Lu3SnC (Pm-3m, cubic) | DFT (r2SCAN) | atomic volume: 21.1 Å^3/atom
FeVO3 (R3c, rhombohedral) | r²SCAN+U | atomic volume: 10.2 Å^3/atom
CsLi2SbS4 (I-42m, tetragonal) | r²SCAN+rVV10 | atomic volume: 26.3 Å^3/atom
K2HgBr4 (P21/m) | r²SCAN+rVV10 | atomic volume: 33.9 Å^3/atom
ThMn12-type YFe12 (I4/mmm) | DFT (PBE) | atomic volume: 12.8 Å^3/atom
ZrSiSe (P4/nmm, tetragonal) | DFT (PBE) | atomic volume: 18.9 Å^3/atom; vs measured: volume 18.30 Å³/atom (diffraction)
CrMnPt6 (Fm-3m) | DFT (PBE) | atomic volume: 15.1 Å^3/atom
K2AuAs (Cmcm) | DFT (r2SCAN) | atomic volume: 29.5 Å^3/atom
LaH2I (P-3m1, trigonal) | r²SCAN+rVV10 | atomic volume: 20.8 Å^3/atom
LiMg2NCl2 (P-3m1, trigonal) | DFT (r2SCAN) | atomic volume: 14.5 Å^3/atom
Li3AlCrN4 (P-42m, tetragonal) | DFT (r2SCAN) | atomic volume: 9.6 Å^3/atom
Y2In3Sn3 (Pmmm, orthorhombic) | DFT (r2SCAN) | atomic volume: 25.3 Å^3/atom
PdTeSe (P3m1) | DFT (r2SCAN) | atomic volume: 22.5 Å^3/atom
ScBr3 (R-3, rhombohedral) | DFT (PBE) | atomic volume: 36.2 Å^3/atom
CsCl-type DyMg | DFT (r2SCAN) | atomic volume: 27.2 Å^3/atom; vs measured: volume 27.13 Å³/atom (diffraction)
Cu2Sb-type Fe2As | DFT (r2SCAN) | atomic volume: 13.0 Å^3/atom; vs measured: volume 13.10 Å³/atom (diffraction)
ScOsGaAl (P4/nmm, tetragonal) | DFT (r2SCAN) | atomic volume: 15.3 Å^3/atom
Hf3Pb (Pm-3m, cubic) | DFT (r2SCAN) | atomic volume: 22.1 Å^3/atom
Li2BaSrN2 (P-4m2, tetragonal) | DFT (r2SCAN) | atomic volume: 19.2 Å^3/atom
Sc3Ti2Ir3 (P63/mcm) | DFT (r2SCAN) | atomic volume: 17.6 Å^3/atom
LiBeSb (F-43m, cubic) | hybrid DFT (HSE06) | atomic volume: 16.7 Å^3/atom; vs measured: LiBeSb (P63mc): volume 16.78 Å³/atom (diffraction)
MgB2O4 (P2_1/c, monoclinic) | PBE0 | atomic volume: 9.1 Å^3/atom
Tl2TcI6 (Fm-3m, cubic) | r²SCAN+rVV10 | atomic volume: 37.3 Å^3/atom
Cs5SbS4 (Cm, monoclinic) | r²SCAN+rVV10 | atomic volume: 49.4 Å^3/atom
KMnGa2As (P4/nmm, tetragonal) | DFT (r2SCAN) | atomic volume: 21.5 Å^3/atom
Li2BaGe2 (I4/mmm, tetragonal) | DFT (r2SCAN) | atomic volume: 23.2 Å^3/atom
Li2InPb (P4/mmm, tetragonal) | DFT (r2SCAN) | atomic volume: 20.7 Å^3/atom
CsVO3 (Pm-3m, cubic) | r²SCAN+rVV10 | atomic volume: 12.3 Å^3/atom; vs measured: CsVO3 (Pbcm): volume 19.11 Å³/atom (diffraction)
PbBiO2F (P4/nmm, tetragonal) | r²SCAN+rVV10 | atomic volume: 16.9 Å^3/atom
CsNaAu2 (I-42d, tetragonal) | DFT (r2SCAN) | atomic volume: 34.6 Å^3/atom
Y12Ni5Al2 (Imm2, orthorhombic) | DFT (r2SCAN) | atomic volume: 24.7 Å^3/atom
Mn2TlAsTe (I4mm, tetragonal) | hybrid DFT (HSE06) | atomic volume: 27.6 Å^3/atom